Simulation summary

Q: What does GGA-PBEsol give for LiAgCl2 (P4/mmm)?
A: The cell volume per atom is 19.0 A^3/atom.

Q: What does PW91 give for V3W (Fm-3m)?
A: The cell volume per atom is 14.2 A^3/atom.

Task: estimate the GGA-PBEsol result for AlGeK (P4/nmm).
Answer: cell volume per atom 25.0 A^3/atom

Task: estimate the PET-OMAD-S (machine-learned potential) result for AuO2Y (P63/mmc).
Answer: cell volume per atom 16.1 A^3/atom

Experimentally, Os (P63/mmc) has a volume of 13.98 Å³/atom (diffraction).
Q: What does GGA-PBEsol give for Os (P63/mmc)?
A: The cell volume per atom is 13.9 A^3/atom.

When unstrained ScS (Fm-3m) is measured, the volume is 17.23 Å³/atom (diffraction).
Task: estimate the GGA-PBEsol result for rock-salt ScS (Fm-3m) (+2.25% uniaxial strain along [110]).
Answer: cell volume per atom 17.2 A^3/atom

When BaAu2S2 (I41/amd) is measured, the volume is 26.10 Å³/atom (293 K, diffraction).
Q: What does GGA-PBE give for BaAu2S2 (I4/mmm)?
A: The cell volume per atom is 23.1 A^3/atom.

As measured, OZn (P63mc) has a volume of 11.90 Å³/atom (293 K, diffraction).
Q: What does GGA-PBE give for B1 OZn?
A: The cell volume per atom is 10.1 A^3/atom.

In the lab, unstrained SeZn (F-43m) shows a volume of 22.76 Å³/atom (diffraction).
Task: estimate the PET-OMat-S (machine-learned potential) result for zinc-blende SeZn (-1% uniaxial strain along [001]).
Answer: cell volume per atom 23.6 A^3/atom

Q: What does GGA-PBEsol give for CHf2N (P-3m1)?
A: The cell volume per atom is 11.9 A^3/atom.

In the lab, unstrained NNb (P63/mmc) shows a volume of 10.55 Å³/atom (diffraction).
Q: What does PET-MAD-S 1.6 (machine-learned potential) give for delta′-NNb (+2% biaxial strain in the (0001) plane)?
A: The cell volume per atom is 11.1 A^3/atom.

Q: What does LDA give for B2 AlRh (Pm-3m)?
A: The cell volume per atom is 12.9 A^3/atom.

Measurements on ScAuGe (P63mc) at ambient pressure find a volume of 18.34 Å³/atom (diffraction).
Task: estimate the PET-OMat-S (machine-learned potential) result for ScAuGe (P63mc) (at 5 GPa).
Answer: cell volume per atom 18.2 A^3/atom

Task: estimate the r²SCAN result for AlPt (I41/amd).
Answer: cell volume per atom 14.5 A^3/atom

Task: estimate the LDA result for ordered GaP0.5Sb0.5 (I-42d).
Answer: cell volume per atom 23.2 A^3/atom

As measured, NaInSe2 (R-3m) at ambient pressure has a volume of 23.79 Å³/atom (diffraction).
Q: What does GGA-PBEsol give for NaInSe2 (R-3m) (at 4 GPa)?
A: The cell volume per atom is 22.0 A^3/atom.

When PtS (P42/mmc) at ambient pressure is measured, the volume is 18.36 Å³/atom (diffraction).
Q: What does PET-MAD-S 1.6 (machine-learned potential) give for PtS (P42/mmc) (at 4 GPa)?
A: The cell volume per atom is 18.0 A^3/atom.

Q: What does GGA-PBEsol give for Nb3W (P4/mmm)?
A: The cell volume per atom is 17.0 A^3/atom.

When C (Fd-3m) is measured, the volume is 5.67 Å³/atom (323 K, diffraction).
Q: What does PET-OMAD-S (machine-learned potential) give for C (Fd-3m)?
A: The cell volume per atom is 5.6 A^3/atom.

Experimentally, unstrained AgInO2 (R-3m) has a volume of 14.63 Å³/atom (diffraction).
Q: What does GGA-PBEsol give for 3R-AgInO2 (+1.2% biaxial strain in the (0001) plane)?
A: The cell volume per atom is 14.9 A^3/atom.

Measurements on unstrained Ga2Y (P6/mmm) find a volume of 21.05 Å³/atom (diffraction).
Q: What does PET-OMAD-S (machine-learned potential) give for Ga2Y (P6/mmm) (+2.4% biaxial strain in the (0001) plane)?
A: The cell volume per atom is 20.5 A^3/atom.

Measurements on unstrained GeTe (Fm-3m) find a volume of 27.16 Å³/atom (diffraction).
Q: What does SevenNet-l3i5 (machine-learned potential) give for alpha-GeTe (-3% uniaxial strain along [1-100])?
A: The cell volume per atom is 28.2 A^3/atom.

In the lab, CdF6Pt (R-3) shows a volume of 13.82 Å³/atom (diffraction).
Task: estimate the GGA-PBE result for CdF6Pt (R-3).
Answer: cell volume per atom 15.2 A^3/atom

Q: What does EAM (force field) give for Mo2TaW (Fm-3m)?
A: The cell volume per atom is 16.3 A^3/atom.